{"compound": "Al4NAs3", "space_group": "I-42m", "method": "SevenNet-0 (machine-learned potential)", "cell volume per atom [Å³/atom]": 19.5}
{"compound": "Cd2HgS3", "space_group": "I-4m2", "system": "neutral Hg vacancy, 30-atom supercell at +1% (001) epitaxial strain", "method": "PBEsol", "average outward displacement of the defect's nearest neighbors [angstrom]": -0.147, "maximum displacement of a host atom from its unrelaxed position [angstrom]": 0.162}
{"compound": "hexagonal Laves phase ScOs2", "method": "r2SCAN", "N(E) within ~0.4 eV of EF [states/eV per atom]": 0.849}
{"compound": "Cd2Mn3Te5", "space_group": "R3m", "system": "(11-20) surface, 9.0 Å film", "method": "PBE", "remark": "not the ground state; doubtful: it includes the strain energy of another functional's geometry", "γ_surf [J m⁻²]": 0.29}
{"compound": "WMoSeTe3", "space_group": "Pm", "system": "2D form, 1 monolayer", "method": "r2SCAN+rVV10", "remark": "doubtful: it includes the strain energy of another functional's geometry", "enthalpy of formation [eV per atom]": -0.22}
{"compound": "GaN", "system": "film with its surfaces parallel to the (10-10) planes, ca. 8 Å thick, outermost gallium exchanged for boron", "method": "PBEsol", "avg. NN distance rNN [angstrom]": 1.723, "vertical distance between the top and bottom atoms [angstrom]": 5.676, "distance from a substituent to the closest unsubstituted atom of the slab [angstrom]": 1.391}
{"compound": "hexagonal ZnSe(11-20) surface", "system": "6.1-Å-thick slab", "method": "PET-OMat-S+D3(BJ) (machine-learned potential)", "γ_surf [J m⁻²]": 0.52, "observed": "ZnSe (F-43m): surface energy 0.6 J/m² ((110) face, fracture energy, fracture experiments)"}
{"compound": "MnGa4", "space_group": "Im-3m", "method": "PBE", "unit-cell parameter a [angstrom]": 5.616, "observed": "a = 5.596 Å (cubic PtHg4 type, 300 K, powder X-ray diffraction)"}
{"compound": "Al4AsP3", "space_group": "P-43m", "method": "PBE+D3(BJ)", "enthalpy of formation [eV per atom]": -0.56}
{"compound": "monoclinic Ag2CO3(001) surface", "system": "9.8-Å-thick slab", "method": "PET-OMat-S+D3(BJ) (machine-learned potential)", "γ_surf [J m⁻²]": 0.57}
{"compound": "Cs4HgCdTe2", "space_group": "R-3m", "system": "neutral Te vacancy, biaxially strained by -2% in the (0001) plane ({111} in cubic notation), cell of 32 atoms, elemental reference states", "method": "rev-vdW-DF2", "remark": "doubtful: it includes the strain energy of another functional's geometry", "defect formation energy [eV]": 3.11}
{"compound": "Pt3NiSi4", "space_group": "P2_1/m", "method": "SevenNet-0 (machine-learned potential)", "enthalpy of formation [eV per atom]": -0.63}
{"compound": "InCu3O2", "space_group": "R-3m", "system": "neutral In vacancy, calculated in a cell of 24 atoms", "method": "r2SCAN", "N(E) within ~0.4 eV of EF [states/eV per atom]": 0.167}
{"compound": "GaAlP2", "space_group": "P3m1", "system": "C-on-P substitution (next to 3 Al and 1 Ga), substitution level 1/18", "method": "LDA", "remark": "doubtful: it includes the strain energy of another functional's geometry", "energy of substitution [eV]": 2.44}
{"compound": "Hf4Ni4PbSi3", "space_group": "P-43m", "method": "PBEsol", "enthalpy of formation [eV per atom]": -0.70}
{"compound": "GaAl3O6", "space_group": "R-3", "method": "PW91", "computed largest spacing between adjacent energy levels near the Fermi level [eV]": 4.524, "computed energy of the lowest unoccupied state relative to the highest occupied state [eV]": 4.524, "observed": "GaAl3O6 (alloy, R-3c): band gap 7.88 eV (film, XPS energy-loss onset)"}
{"compound": "GaHg(001) surface", "space_group": "P2_13", "system": "11.4-Å-thick slab", "method": "PBEsol", "vacuum work function [eV]": 4.26}
{"compound": "InGaAs2", "space_group": "P3m1", "system": "Si-on-As substitution (next to 1 Ga and 3 In), substitution level 1/18", "method": "PBEsol", "unit-cell parameter a [angstrom]": 4.131, "c [angstrom]": 6.875, "avg. dopant–NN distance (4 neighbors) [angstrom]": 2.503, "volumetric strain based on volume per atom [%]": -0.350}
{"compound": "SnO2(100) surface", "space_group": "I4/m", "system": "10.8-Å-thick slab", "method": "PBE+D3", "ionization potential (IP) [eV]": 7.55, "observed": "SnO2 (rutile, P42/mnm): ionisation energy 8.5 eV"}
{"compound": "HfSnWGeO8", "space_group": "Imm2", "method": "PBEsol", "ρ [g/cm^3]": 8.003, "avg. NN distance rNN [angstrom]": 1.977, "unit-cell parameter a [angstrom]": 6.624, "b [angstrom]": 6.687, "c [angstrom]": 6.387, "average distance d_avg from Sn to the 6 nearest atoms [angstrom]": 2.089}
{"compound": "SnSi3", "space_group": "P-4m2", "system": "neutral Si vacancy (next to 2 Si and 2 Sn), calculated in a cell of 32 atoms", "method": "PBEsol", "average outward displacement of the defect's nearest neighbors [angstrom]": -0.230, "maximum displacement of a host atom from its unrelaxed position [angstrom]": 0.480}
{"compound": "Sc5AlN6(100) surface", "space_group": "C2/m", "system": "6.7-Å-thick slab", "method": "PBEsol", "remark": "doubtful: it includes the strain energy of another functional's geometry", "γ_surf [J m⁻²]": 1.25}
{"compound": "Sn3Ge3Se2STe3", "space_group": "Cm", "method": "r2SCAN", "remark": "doubtful", "effective mass of electrons [m_e]": 0.23}
{"compound": "HfCuGe(001) surface", "space_group": "I4/mmm", "system": "13.3-Å-thick slab", "method": "LDA", "remark": "doubtful: it includes the strain energy of another functional's geometry", "γ_surf [J m⁻²]": 2.05}
{"compound": "chalcopyrite MgSiP2(110) surface", "system": "16.2-Å-thick slab", "method": "PBEsol", "γ_surf [J m⁻²]": 0.88}
{"compound": "rock-salt ZrN", "system": "neutral N vacancy, calculated in a cell of 54 atoms", "method": "r2SCAN", "N(E) within ~0.4 eV of EF [states/eV per atom]": 0.332}
{"compound": "Si3H", "system": "2D form", "method": "PBEsol", "electron affinity [eV]": 3.82}
{"compound": "HfZrH4", "space_group": "Imma", "system": "Ti substituting for Zr (site 2 of 2), 1 in 4", "method": "PBE", "remark": "doubtful: it includes the strain energy of another functional's geometry", "energy of substitution [eV]": 0.38}
{"compound": "ZrSn2S6", "system": "2D form", "method": "PBE", "ionization potential (IP) [eV]": 6.59}
{"compound": "Hf3S4Se2", "space_group": "P-3m1", "system": "As substituting for S (site 1 of 2), 25% As", "method": "PBEsol", "remark": "doubtful", "net spin magnetization integrated over the cell [μB]": 0.105, "largest local magnetic moment (spin contribution) [μB]": 0.033}
{"compound": "NbSiAs", "space_group": "P4/nmm", "method": "PBE", "N(E) within ~0.2 eV of EF [states/eV per atom]": 0.208}
{"compound": "AlTaO4", "space_group": "C2/m", "system": "(001) surface, 12.4 Å film", "method": "WC", "remark": "doubtful: it includes the strain energy of another functional's geometry", "γ_surf [J m⁻²]": 0.92}